RbPSe3 (P3121): theory against experiment

Volume: calculated: r2SCAN+rVV10 29.74 Å³/atom; HSEsol 30.14 Å³/atom | expt.: 29.22 Å³/atom (100 K, diffraction)